Computed values

MnNaCs<sub>2</sub>H<sub>6</sub> [No. 164], spins parallel by CAM-B3LYP -> maximum spin magnetic moment on a single atom 2.096 μ_B
MgIr<sub>2</sub>Sc<sub>4</sub> [No. 166] by PET-OMAD-S (machine-learned potential) -> C44 37.83 GPa, Poisson's ratio ν<sub>H</sub> in the Hill approximation 0.381, polycrystalline longitudinal elastic wave velocity v<sub>l</sub> 4.433 km/s, polycrystalline shear wave velocity 1.943 km/s, Debye temperature from elastic constants 243.9 K
In<sub>3</sub>AuAg [No. 10] by MACE-MPA-0 (machine-learned potential) -> bulk modulus B<sub>0</sub> 45 GPa
Pt<sub>5</sub>Cr [No. 123], +0.5% biaxial strain in the (001) plane by vdW-DF2 -> magnetization M 0.18 μB per atom
AlGaSTeSe [No. 1], -0.5% biaxial strain in the (100) plane by r2SCAN meta-GGA -> average electron effective mass 0.33 m_0
Sc<sub>3</sub>Y<sub>3</sub>B<sub>2</sub>N<sub>8</sub> [No. 160] by DFT (PBEsol) -> volume 10.8 Å³/atom
InPt<sub>2</sub>Ti<sub>2</sub>Sb [No. 122] by HSE06 hybrid DFT -> calculated minimum direct energy gap 1.307 eV
NiZrO3 [R-3] by HSE12s -> maximum spin magnetic moment on a single atom 1.811 μ_B
Ni<sub>3</sub>PtFe<sub>2</sub>Cr<sub>2</sub> [No. 107] by PET-OMat-S (machine-learned potential) -> formation energy -0.04 eV/atom
Cs2Rb2KCuSb2 [R-3m] by r2SCAN meta-GGA -> average electron effective mass 0.22 m_0
calcium monotelluride (CaTe) [No. 221], at 1.5 GPa by HSE06 hybrid DFT -> volume 29.1 Å³/atom; vs measured: CaTe (Fm-3m) at ambient pressure: volume 31.93 Å³/atom (diffraction)
LaAg3O4 [Pm-3n] by r²SCAN+D3(BJ) -> formation energy -1.26 eV/atom